First-principles data

GGA-PBE gives the (11-20) face of Cd2SeTe in #156 (4.5 Å thin film) a calculated minimum direct energy gap of 2.125 eV.
GGA-PBEsol gives the (11-20) face of Ge2TeSe in #160 (10.1 Å thin film) a calculated minimum direct energy gap of 0.645 eV.
DFT-LDA predicts that the (10-10) face of Sc2GaN3 in #164 (8.2 Å thin film) has a calculated minimum direct energy gap of 0.910 eV.
HSE06@PBE predicts that a 2D form of In4Se3S in #12 (1 layer thick) has a calculated minimum direct energy gap of 2.447 eV.
PBEsol+D3(BJ) gives Ga2TeSe in R3m a calculated minimum direct energy gap of 0.306 eV. Experimentally, GaTe0.5Se0.5 (alloy, monoclinic, C2/m) has a band gap of 1.8 eV (nanostructure, photoluminescence).
HSE gives the (010) surface of KNO3 phase IV in Pnma (10.6 Å film) a calculated minimum direct energy gap of 4.482 eV.
DFT-LDA predicts that a 2D form of Ga2SeS in #160 (4-layer stack) has a calculated minimum direct energy gap of 1.014 eV.
rev-vdW-DF2 predicts that a (0001) film of MgTiO3 (about 9 Å thick) has a calculated minimum direct energy gap of 2.188 eV.
r2SCAN+rVV10 predicts that a 2D form of TaReS4 in #6 (2-layer stack) has a calculated minimum direct energy gap of 1.555 eV.
HSE06@PBE predicts that the (010) surface of Ag2S in Cmcm (3.5 Å film) has a calculated minimum direct energy gap of 3.402 eV. Measurements on bulk Ag2S (P21/c) find a band gap of 0.92 eV.
DFT-LDA predicts that the (11-20) surface of InGaAsBi in R3m (13.2 Å film) has a calculated minimum direct energy gap of 0.235 eV.
HSE predicts that GaAlAs2 in #156 has a calculated minimum direct energy gap of 1.554 eV.
HSE gives wurtzite CdS in #186 a calculated minimum direct energy gap of 2.216 eV. In the lab, CdS (P63mc) shows a band gap of 2.42 eV (hexagonal).
GLLB-SC predicts that the (110) face of zinc-blende GaSb in #216 (17.3 Å thin film) has a calculated minimum direct energy gap of 0.973 eV. Measurements on bulk GaSb (zincblende, F-43m) find a band gap of 0.81 eV (4 K).
HSE06@PBE gives CaZn2As2 in P-3m1 a calculated minimum direct energy gap of 1.083 eV.
PBE0@PBE gives the (10-11) surface of akimotoite (MgSiO3) in R-3 (8.0 Å film) a calculated minimum direct energy gap of 5.589 eV. Experimentally, bulk MgSiO3 (enstatite, Pbca) has a band gap of 8.8 eV (300 K, normal-incidence specular reflectance).
HSE06@PBE gives the (010) surface of InAl2PAs2 in Cm (6.1 Å film) a calculated minimum direct energy gap of 1.398 eV.
GLLB-SC predicts that Ag2ClBr in #166 has a calculated minimum direct energy gap of 2.042 eV.
HSE predicts that the (100) face of matlockite (PbFCl) (4.1 Å thin film) has a calculated minimum direct energy gap of 4.934 eV. Experimentally, bulk PbFCl (P4/nmm) has an optical gap of 4.59 eV (single crystal, transmission edge).
HSE06@PBE gives CsCl-type RbCl a calculated minimum direct energy gap of 6.528 eV. In the lab, RbCl (rocksalt, Fm-3m) shows a band gap of 8.2 eV (80 K, direct, Γ15(3/2)-Γ1 interband threshold, optical absorption).
DFT-LDA predicts that the (11-20) surface of NaNbO3 in R3c (11.0 Å film) has a calculated minimum direct energy gap of 2.441 eV. Experiment gives bulk NaNbO3 (Pbcm) a smallest direct gap of 4.45 eV (295 K, spectroscopic ellipsometry).
GGA-PBE gives Cs3RbBr2I2 in #166 a calculated minimum direct energy gap of 3.982 eV.
HSE06@PBE predicts that the (001) surface of rock-salt NaBr in Fm-3m (14.8 Å film) has a calculated minimum direct energy gap of 5.367 eV. When bulk NaBr (rock-salt, Fm-3m) is measured, the band gap is 7.5 eV (approximate).
revPBE+D3(BJ) predicts that the (010) face of Sb2STe2 in #12 (4.1 Å thin film) has a calculated minimum direct energy gap of 1.608 eV.
HSE06@PBE gives the (010) face of GaAlSb2 in #8 (8.8 Å thin film) a calculated minimum direct energy gap of 1.624 eV.
r2SCAN+rVV10 gives a 2D form of WMoSe4 in #59 (3-layer stack) a calculated minimum direct energy gap of 1.346 eV. In experiments on bulk WMoSe4 (alloy, P63/mmc), the smallest direct gap is 1.6 eV (80 K, reflectance).
HSE06@PBE gives the (010) surface of Ga3AlN4 in Cm (6.3 Å film) a calculated minimum direct energy gap of 3.425 eV. Experiment gives Ga3AlN4 (alloy, P63mc) a band gap of 3.95 eV (film, 106 nm, 300 K, spectroscopic ellipsometry).
HSE predicts that a 2D form of W3MoS6Se2 in #8 (1 layer thick) has a calculated minimum direct energy gap of 2.249 eV.
GGA-PBEsol gives Ga2Al3P2As3 in #44 a calculated minimum direct energy gap of 1.284 eV.
GLLB-SC gives a 2D form of CdGeBr6 in #146 (1 layer thick) a calculated minimum direct energy gap of 2.931 eV.
HSE06@PBE predicts that the (010) face of InAlGa2P4 in #8 (7.9 Å thin film) has a calculated minimum direct energy gap of 2.639 eV.
GGA-PBEsol predicts that the (110) face of B1 PbSe (15.4 Å thin film) (remark: doubtful: the gap is so narrow that the bands may be crossed or inverted) has a calculated minimum direct energy gap of 0.050 eV. Experimentally, bulk PbSe (rocksalt, Fm-3m) has a smallest direct gap of 0.29 eV (300 K, direct).